Simulation summary

compound & space group & system & theory & remark & result & experiment \\
\hline
NbMoO4 & - & sheet, +3.6% biaxial strain in its plane & DFT (LDA) & - & work function φ 7.58 eV & - \\
bismuth selenide (Bi2Se3) & - & two-dimensional crystal, +3% in-plane biaxial strain & LDA+SOC & - & computed minimum direct band gap 0.748 eV & - \\
cobalt hafnium silicide (Co4Hf4Si7) & I4/mmm & under biaxial strain of -2% in the (001) plane & PET-MAD-S 1.6 (machine-learned potential) & - & average volume per atom 13.2 Å³ per atom & - \\
MoRuSi & F-43m & - & optB88-vdW & without LO-TO splitting & highest phonon wavenumber at q = 0 (without LO–TO splitting) 307 cm⁻¹ & - \\
intermetallic WMo2 & P-3m1 & - & DFT-PBEsol & - & mean density of states in a window of roughly ±0.2 eV centred on EF 0.554 states/eV per atom; mean Fermi velocity ⟨vF⟩ 7.655 10⁵ m/s & - \\
Ti3Co2NiSi3 & Amm2 & +1.5% biaxial strain in the (001) plane & SevenNet-l3i5 (machine-learned potential) & - & strain energy per atom 4.648 meV per atom; direction-averaged in-plane stress σip (positive for tension) 3.757 GPa & - \\
SnS2 & - & sheet, +1% uniaxial strain along a shortest lattice vector & DFT-PBEsol & - & computed band gap Eg 1.47 eV & - \\
NbBSi2 & R3m & +3% biaxial strain in the (0001) plane & PET-OMAD-S (machine-learned potential) & - & average volume per atom 13.7 Å³ per atom & - \\
ordered NiGe0.25Si0.75 & R3 & under biaxial strain of -3% in the (10-10) plane & DFT-PBE & - & length of lattice vector c 7.776 angstrom; calculated density 6.933 g/cm^3; mean nearest-neighbour distance 2.366 angstrom; minimum distance from Ge to its nearest neighbors 2.390 angstrom; distance from Ge to its farthest first-shell neighbor 2.529 angstrom; ε⊥ (normal to the (10-10) plane) 4.069 % & - \\
ordered Cs0.5Li0.5PbCl3 & P4/mmm & - & DFT (LDA) & - & computed minimum direct band gap 1.686 eV & - \\
GeSSe & C2/m & - & PBE+D3(BJ) & - & compression modulus 39 GPa & - \\
Cs3CrGe2O7 & C2/c & - & PBE+U & - & total magnetic moment per atom 0.00 μ_B/atom & - \\
AuYSeTe & P3m1 & pressure: 2 GPa & DFT-PBE & - & average volume per atom 29.3 Å³ per atom & - \\
Si2CGe & Cm & - & DFT-PBE & - & mean density of states in a window of roughly ±0.4 eV centred on EF 0.182 states/eV per atom & - \\
intermetallic Pt2Al3 & P-3m1 & pressure: 8 GPa & PET-OMat-S (machine-learned potential) & - & average volume per atom 15.5 Å³ per atom & - \\
ordered Ge0.25Si0.75 & Pmn21 & under biaxial strain of +3% in the (010) plane & DFT-PBE & without LO-TO splitting & highest phonon wavenumber at q = 0 (without LO–TO splitting) 468 cm⁻¹ & Ge0.25Si0.75 (diamond-type random alloy, Fd-3m): highest zone-centre phonon = 502 cm⁻¹ (film, 300 K, Raman scattering) \\
Ga3AlP2Bi2 & Amm2 & - & DFT-PBE & - & computed band gap Eg 0.00 eV & - \\
ordered W0.5Mo0.5S2 & P-6m2 & under biaxial strain of +2% in the (0001) plane & GW (G0W0 from PBE) & - & computed band gap Eg 1.04 eV & unstrained W0.5Mo0.5S2 (alloy, P63/mmc): band gap = 1.4 eV (photoluminescence at ambient conditions) \\
magnesium iron boride (Mg3FeB8) & Cmmm & - & PET-OMat-S (machine-learned potential) & - & lowest zone-center optical phonon frequency (negative if imaginary) 174.4 cm⁻¹ & - \\
ordered W0.5Mo0.5O3 & P4mm & under biaxial strain of +2% in the (001) plane & DFT (r2SCAN) & - & computed minimum direct band gap 0.446 eV & - \\
La3RuAl2O9 & P4/mmm & - & DFT (r2SCAN) & doubtful: it includes the strain energy of another functional's geometry & formation energy -3.20 eV per atom & - \\
ordered Cd0.5Zn0.5GeO3 & R3 & - & RPBE+D3 & - & average volume per atom 11.4 Å³ per atom & - \\
Ga4TeSeS2 & P3m1 & - & SevenNet-l3i5+D3(BJ) (machine-learned potential) & - & formation energy -0.53 eV per atom & - \\
ordered Ge0.5Si0.5O2 & I-4 & - & DFT-PBEsol & - & average volume per atom 15.5 Å³ per atom & - \\